We ran r2SCAN+rVV10 on TaW4Mo4 [I4/mmm] and found that its mean atomic volume is 16 A^3/atom.

We ran CHGNet 0.3.0 (machine-learned potential) on Sn₂PbTe₃ [C2/c] and found that its mean atomic volume is 34 A^3/atom.

We ran r²SCAN on Ga₅Al₂Sb₇ [I-4m2] and found that its mean atomic volume is 29 A^3/atom.

We ran rigid-ion Morse (force field) on ZnTiO₃ [R32] and found that its mean atomic volume is 10 A^3/atom.

We ran GGA-PBEsol on D019 Co₃Mo [P6₃/mmc] and found that its mean atomic volume is 11 A^3/atom. In the lab, it shows a volume of 11.69 Å³/atom (diffraction).

We ran r²SCAN on Ti₃Re₈Al [P3m1] (under biaxial strain of -3% in the (0001) plane) and found that its mean atomic volume is 16 A^3/atom.

When Nb₅V₂ [R-3m] is calculated with PET-OMat-S (machine-learned potential), the mean atomic volume is 17 A^3/atom.

When MgZr₂Pt₉ [P4/mmm] is calculated with HSE, the mean atomic volume is 16 A^3/atom.

When TiNi₆Si [P4/mmm] is calculated with HSE, the mean atomic volume is 11 A^3/atom.

When Ni3In2Te2 [C2/m] (+1% biaxial strain in the (100) plane) is calculated with r²SCAN, the mean atomic volume is 20 A^3/atom.

We ran GGA-PBEsol on Ag₂UF₆ [P-62m] and found that its mean atomic volume is 14 A^3/atom.

We ran rev-vdW-DF2 on TaPtSe₄ [P-3m1] (P-3m1 ordering, 0% unlike pairs) and found that its mean atomic volume is 22 A^3/atom.

When chalcopyrite-type CuPN₂ (under biaxial strain of -2.4% in the (001) plane) is calculated with HSE, the mean atomic volume is 9 A^3/atom.

We ran rSCAN on NiAs-type BeTe [P6₃/mmc] and found that its mean atomic volume is 19 A^3/atom.

We ran PET-MAD-S 1.6 (machine-learned potential) on Li₆UO₆ [R-3m] (under biaxial strain of +1% in the (0001) plane) and found that its mean atomic volume is 12 A^3/atom. Measurements on unstrained Li6UO6 (R-3m) find a volume of 11.35 Å³/atom (diffraction).

When Li₂SiWO₆ [R3] is calculated with MS2, the mean atomic volume is 10 A^3/atom.

When CrPt5 [Pm] (+2.4% uniaxial strain along [010]) is calculated with GGA-PBEsol, the mean atomic volume is 15 A^3/atom.

We ran GGA-PBEsol on TaRu₃ [Pm-3m] and found that its mean atomic volume is 14 A^3/atom.

When ordered Sn₀.₅Ge₀.₅Pb₄ [Imm2] is calculated with WC, the mean atomic volume is 39 A^3/atom.

When Ta₃W₁₃ [Amm2] (under uniaxial strain of -1% in the [010] direction) is calculated with GGA-PBEsol, the mean atomic volume is 16 A^3/atom.

When KNp₂S₆ [Immm] is calculated with SevenNet-l3i5 (machine-learned potential), the mean atomic volume is 24 A^3/atom.

We ran LDA on Te [R-3] (at a pressure of 0.5 GPa) and found that its mean atomic volume is 32 A^3/atom. In experiments on Te (P3121) at ambient pressure, the volume is 33.99 Å³/atom (diffraction).

When FePd₂Ni₅ [I4/mmm] (at a pressure of 1.5 GPa) is calculated with GGA-PBEsol, the mean atomic volume is 12 A^3/atom.

We ran PET-OMat-S (machine-learned potential) on EuAu [Cmcm] (under biaxial strain of +1.6% in the (001) plane) and found that its mean atomic volume is 28 A^3/atom.